Calculated properties

Compound & Space group & System & Theory & Remark & Result & measured \\
\hline
PtNi3SiGe3 & Pm & -0.8% biaxial strain in the (001) plane & DFT (PBEsol) & - & lattice constant a 5.318 Å; lattice constant b 3.448 Å; lattice constant c 5.893 Å; density 9.485 g/cm³; mean distance to the nearest neighbour 2.348 Å; shortest distance from Ni to its first shell of neighbours 2.303 Å & - \\
TiVO$_{4}$ & #119 & +2.4% biaxial strain in (110), no Poisson relaxation & DFT (PBEsol) & - & net magnetic moment 0.16 μB/atom & - \\
Pd$_{3}$Nb$_{2}$Se$_{8}$ & #55 & - & HSE06@PBE & - & calculated smallest direct gap 1.073 eV & - \\
W$_{3}$Cr$_{5}$ & #35 & - & DFT (r2SCAN) & - & density 12.73 g/cm³; mean distance to the nearest neighbour 2.469 Å; lattice constant a 3.004 Å; lattice constant b 4.291 Å; lattice constant c 16.42 Å; mean distance from the Cr site to its 8 nearest neighbours 2.547 Å & - \\
V$_{3}$Sb & #223 & in the unit cell of Ti$_{3}$Sb & DFT (PBE) & - & calculated band gap 0.00 eV & unstrained V3Sb (A15, Pm-3n): band gap = 0 eV (a metal, no gap) \\
YMn4Sn8 & I4/mmm & - & DFT (PBE) & - & lattice constant a 9.861 Å; lattice constant c 5.880 Å & - \\
CaGeCrO$_{4}$ & #62 & - & PBE+U & - & lattice constant a 11.31 Å; lattice constant b 6.572 Å; lattice constant c 5.227 Å & - \\
η-Cu2In & P63/mmc & - & DFT (PBEsol) & - & formation energy 0.05 eV/atom & formation enthalpy = -24 kJ/mol, or -0.0829 eV/atom (η) \\
HfPtSe$_{4}$ & #10 & - & hybrid DFT (HSE06) & - & calculated smallest direct gap 1.212 eV & - \\
GaSc$_{2}$N$_{3}$ & #156 & - & DFT (r2SCAN) & - & calculated smallest direct gap 2.492 eV & - \\
Sn7Si & P3m1 & - & DFT (r2SCAN) & - & lattice constant a 4.540 Å; lattice constant c 14.90 Å; density 5.361 g/cm³; mean distance to the nearest neighbour 2.753 Å; shortest distance from Si to its first shell of neighbours 2.630 Å; longest distance from Si to its first shell of neighbours 2.727 Å & - \\
Rb$_{2}$CdCoF$_{6}$ & #65 & - & DFT (r2SCAN) & - & largest spin moment on one atom 2.760 μB & - \\
Au$_{3}$Pd$_{5}$Sn$_{8}$ & #6 & - & MACE-MPA-0 (machine-learned potential) & - & shear modulus (Hill average) 22.01 GPa; Young's modulus (Hill average) 60.71 GPa; Poisson's ratio (Hill average) 0.379; longitudinal speed of sound in a polycrystal 3.390 km/s; transverse speed of sound in a polycrystal 1.496 km/s; elastic Debye temperature 179.8 K & - \\
CdTaVO$_{6}$ & #2 & P-1 chemical order, 67% hetero-pairs & DFT (PBEsol) & - & volume 12.6 Å³/atom & - \\
K$_{3}$LaBr$_{6}$ & #225 & - & vdW-DF-cx & - & formation energy -2.07 eV/atom & - \\
rhombohedral Bi2Se3 & R-3m & +0.8% biaxial strain in the (0001) plane & PBE+D3(BJ) & - & volume 28.4 Å³/atom & unstrained Bi2Se3 (R-3m): volume = 28.38 Å³/atom (diffraction) \\
MgPbO$_{2}$ & - & nanosheet, -3% in-plane biaxial strain & PBE0@PBE & - & calculated band gap 4.58 eV & - \\
Ba1 Hf2 O6 Sr1 & No. 25 & - & MACE-MPA-0 (machine-learned potential) & - & shear modulus (Hill average) 96.88 GPa; Young's modulus (Hill average) 241.9 GPa; Poisson's ratio (Hill average) 0.248; longitudinal speed of sound in a polycrystal 6.110 km/s; transverse speed of sound in a polycrystal 3.535 km/s; elastic Debye temperature 478.9 K & - \\
TaRu3N4 & P-3m1 & - & RPBE & - & net magnetic moment 0.00 μB/atom & - \\
Bi$_{4}$NO$_{4}$Cl & #12 & - & SevenNet-0 (machine-learned potential) & - & formation energy -0.83 eV/atom & - \\
B$_{2}$NP & #187 & - & GFN1-xTB (tight binding) & doubtful: it relaxed to a cell whose proportions differ from the given one's by over 8%; without LO-TO splitting & highest zone-center phonon frequency 1362 cm-1 & - \\
Al$_{2}$Cu & #12 & (001)-plane biaxial strain: +0.5% & EAM (force field) & - & energy relative to the unstrained cell 0.726 meV/atom; mean in-plane stress, positive in tension 1.711 GPa & - \\
zinc-blende InP & - & (001)-plane biaxial strain: -2% & GW (G0W0 from PBEsol) & - & calculated smallest direct gap 1.215 eV & unstrained InP (zinc blende, F-43m): band gap = 1.34 eV (300 K) \\
Na$_{3}$Ag$_{2}$F$_{5}$ & #71 & -2% strain applied along the [001] axis & DFT (PBE) & - & volume 14.2 Å³/atom & - \\